First-principles data

Calculations on tetragonal Hf-Nb-Rh compound HfNbRh6 (space group No. 123) with DFT-PBEsol yield a V/N of 14.5 A^3/atom.
Calculations on monoclinic Ba2GeBi2 (space group No. 12) with DFT-r2SCAN yield a V/N of 37.6 A^3/atom.
Calculations on monoclinic ordered Cd0.8Zn0.2S0.2Te0.2Se0.6 (space group No. 5) with Stillinger-Weber (force field) yield a V/N of 27.2 A^3/atom.
Calculations on LiMgPtSb (space group F-43m) with DFT-r2SCAN yield a V/N of 17.0 A^3/atom.
Experiment gives BaSnO3 (Pm-3m) a volume of 13.87 Å³/atom (diffraction). With DFT-r2SCAN, we obtain for monoclinic barium stannate (space group No. 15) a V/N of 16.7 A^3/atom.
Calculations on RbKMnF6 (space group F-43m) with DFT-HSE06 yield a V/N of 16.9 A^3/atom.
Calculations on La4PSe3 (space group I4/mmm) with HSE12s yield a V/N of 28.0 A^3/atom.
With vdW-DF2, we obtain for orthorhombic W-Pt compound WPt (space group No. 51) a V/N of 16.8 A^3/atom.
In the lab, TiNi (P21/m) shows a volume of 13.73 Å³/atom (diffraction). Calculations on TiNi (space group Cmcm) with r2SCAN+rVV10 yield a V/N of 13.3 A^3/atom.
With PET-OMat-S (machine-learned potential), we obtain for trigonal Sr-Mg-Au-Ga compound SrMgAu2Ga2 (space group No. 164) a V/N of 21.9 A^3/atom.
With DFT-PBEsol, we obtain for orthorhombic CaZnPH (space group No. 36) a V/N of 16.2 A^3/atom.
With GAM, we obtain for tetragonal Ba2Mg2P2O (space group No. 139) a V/N of 23.3 A^3/atom.
Calculations on monoclinic iron gold antimonide FeAuSb4 (space group No. 10) with DFT-r2SCAN yield a V/N of 22.9 A^3/atom.
With DFT-PBEsol, we obtain for monoclinic BaCoTe2O8 (space group No. 12) a V/N of 16.0 A^3/atom.
When YPo (Fm-3m) is measured, the volume is 30.53 Å³/atom (diffraction). With PET-MAD-S 1.6 (machine-learned potential), we obtain for cubic YPo (space group No. 225) a V/N of 31.7 A^3/atom.
With MACE-MPA-0 (machine-learned potential), we obtain for orthorhombic Ni-Co-Al compound NiCo3Al4 (space group No. 65) a V/N of 11.7 A^3/atom.
With DFT-r2SCAN, we obtain for tetragonal Ir-Rh-Ni-Al compound IrRhNi2Al4 (space group No. 123) a V/N of 12.6 A^3/atom.
With r2SCAN+D3(BJ)-ATM, we obtain for hexagonal Y-Ag-Al compound YAgAl (space group No. 187) a V/N of 21.4 A^3/atom.
With PET-MAD-S 1.6 (machine-learned potential), we obtain for orthorhombic NaLi2AsO4 (space group No. 31) a V/N of 11.3 A^3/atom.
Calculations on Ti2NbNi3Cu3Al3 (space group Imm2) with vdW-DF-cx yield a V/N of 13.0 A^3/atom.
With PET-OMat-S (machine-learned potential), we obtain for rhombohedral Zr-Fe-Ni-Pd compound ZrFeNiPd3 (space group No. 160) a V/N of 15.6 A^3/atom.
Calculations on Ga8Sb7P (space group P3m1) with BEEF-vdW yield a V/N of 29.3 A^3/atom.
With DFT-PBEsol, we obtain for tetragonal Ca-Ir-Al-Ga compound CaIrAl5Ga (space group No. 99) a V/N of 18.8 A^3/atom.
Calculations on monoclinic Hg4BeSTe4 (space group No. 8) with PET-OMAD-S (machine-learned potential) yield a V/N of 30.1 A^3/atom.
As measured, AgAlO2 (Pna21) has a volume of 12.73 Å³/atom (diffraction). Calculations on orthorhombic silver aluminate with MACE-MPA-0 (machine-learned potential) yield a V/N of 13.3 A^3/atom.
With MACE-MPA-0 (machine-learned potential), we obtain for Sr2Pb4TeSe5 (space group C2/m) a V/N of 31.7 A^3/atom.
Calculations on Pd6Au3In2Sb (space group Immm) with PET-MAD-S 1.6 (machine-learned potential) yield a V/N of 16.9 A^3/atom.
With r2SCAN+SOC, we obtain for tetragonal barium gold gallium germanide BaAu2GaGe (space group No. 129) a V/N of 22.5 A^3/atom.
Calculations on monoclinic Nb2WSiGe5 (space group No. 5) with PET-OMAD-S (machine-learned potential) yield a V/N of 15.3 A^3/atom.
With DFT-r2SCAN, we obtain for orthorhombic SrCuO2 a V/N of 14.2 A^3/atom.
Calculations on Pb2AlBiO6 (space group Fm-3m) with DFT-PBEsol yield a V/N of 12.7 A^3/atom.
When ScAgSn (P-62m) is measured, the volume is 20.94 Å³/atom (293 K, diffraction). With DFT-r2SCAN, we obtain for ScAgSn (space group P63mc) a V/N of 21.5 A^3/atom.